| compound | symmetry | system | measured | functional | remark | volume [Å³/atom] |
|---|---|---|---|---|---|---|
| orthorhombic SiS | No. 36 | +3% biaxial strain in the (010) plane | - | PBEsol+D3(BJ) | doubtful: the cell's symmetry or starting geometry may have kept it from a lower structure | 21.0 |
| rhombohedral SrIn3 | No. 166 | - | - | vdW-DF-cx | doubtful: it relaxed to a cell whose proportions differ from the given one's by over 8% | 29.9 |
| orthorhombic Sb2OS2 | No. 36 | - | Sb2OS2 (P-1): volume = 22.01 Å³/atom (diffraction) | MACE-MPA-0+D3(BJ) (machine-learned potential) | - | 21.2 |
| trigonal Y3PBi2 | No. 164 | - | - | HSE06 hybrid DFT | - | 28.1 |
| GaAlS2Se | Cm | -0.5% biaxial strain in the (100) plane | - | SG4 | - | 22.1 |
| monoclinic FrPtCl5F | No. 8 | - | - | HSE06 hybrid DFT | - | 30.0 |
| tetragonal Zn2MgAl2 | No. 139 | - | - | r2SCAN meta-GGA | - | 17.5 |
| trigonal Co3Ag2Cu3 | No. 156 | - | - | PET-OMat-S (machine-learned potential) | - | 13.1 |
| orthorhombic TiSiO4 | No. 65 | - | - | rMS-RPBEl | - | 9.4 |
| C15 NbCr2 | - | - | volume = 14.13 Å³/atom (diffraction) | PET-OMAD-S (machine-learned potential) | - | 13.5 |
| trigonal GaAl2As3 | No. 156 | +2.4% biaxial strain in the (11-20) plane | - | GFN1-xTB (tight binding) | - | 23.2 |
| SrAgSi3 | I4mm | - | - | HSE06 hybrid DFT | - | 19.7 |
| tetragonal CaZr2Ir2 | No. 139 | -3% biaxial strain in the (001) plane | - | HSE06 hybrid DFT | - | 21.6 |
| tetragonal Na2K2SSe | No. 99 | - | - | r2SCAN meta-GGA | - | 29.0 |
| hexagonal TiZrIn | No. 194 | - | - | r2SCAN meta-GGA | - | 20.3 |
| trigonal SrOs2O6 | No. 162 | +1% biaxial strain in the (0001) plane | - | HSE06 hybrid DFT | - | 14.0 |
| rhombohedral KInCl3 | No. 146 | -0.5% biaxial strain in the (0001) plane | - | r2SCAN meta-GGA | - | 31.7 |
| HfMg | P4/nmm | - | - | DFT (PBEsol) | - | 22.0 |
| hexagonal TiCu2 | No. 191 | - | - | SOGGA11 | - | 14.3 |
| tetragonal NbZn2Ag | No. 123 | - | - | DFT (PBEsol) | - | 15.3 |
| tetragonal GaAl4P2As3 | No. 119 | - | - | PET-MAD-S 1.6 (machine-learned potential) | - | 21.9 |
| trigonal Rb3ClBr2 | No. 164 | - | - | rSCAN | - | 39.5 |
| Ga3AlAs2Sb2 | P3m1 | -3% biaxial strain in the (11-20) plane | - | r2SCAN meta-GGA | - | 24.8 |
| tetragonal AgTl3As2Se2 | No. 115 | - | - | PET-OMAD-S (machine-learned potential) | - | 29.3 |